CCl3F3Si [C2/m] was studied in r2SCAN+D4, where its calculated energy gap equals 6.83 eV.
Within r2SCAN meta-GGA, Na2CrO4 [R-3] (+1% biaxial strain in the (0001) plane) is found to have a frequency of the lowest Γ-point optical mode (negative values denote imaginary frequencies) of 35.78 cm-1, an orientationally averaged electronic relative permittivity εr,∞ of 2.534, a static refractive index n(0) averaged over directions of 1.592 and a birefringence Δn (ne − no) of 0.002. When unstrained Na2CrO4 (Cmcm) is measured, the refractive index is 1.765 (powder, at 589 nm, least principal value, grain immersion in white light).
Within MS-PBEl, WZnAl₂ [Pmm2, no. 25] is found to have a V/N of 15.1 Å3/atom.
Cu2ZnPbS2Se2 [Fmm2] was studied in BEEF-vdW, where its mean density of states in a window of roughly ±0.2 eV centred on EF equals 0.413 states/eV per atom.
Within HSE06 hybrid DFT, CrGa [Fd3̄m, no. 227] (fixed CrAl cell) is found to have a net spin moment of 0.00 μ_B/atom.
Within DFT (PBEsol), VPO5 [P42/mbc] (+1% uniaxial strain along [001]) is found to have a hole conductivity effective mass (directional harmonic mean) of 4.089 m_0, an energy difference ΔE with respect to the unstrained lattice of 0.673 meV atom⁻¹ and a uniaxial stress (+ tensile, − compressive) of 1.659 GPa.
Within DFT (PBE), Pr₂Co₃Ga₉ [Cmcm, no. 63] (remark: 4f levels left out) is found to have a calculated Eg sampled on the k-grid (possibly larger than the full-zone gap, set to 0 when less than 0.1 eV) of 0.00 eV.
Within r2SCAN meta-GGA, MnFe3Co3Pt [Pmm2] (+1.6% biaxial strain in the (010) plane) is found to have a maximum first-shell bond length around cobalt of 3.053 Å and a strain along the (010) plane normal of -1.090 %.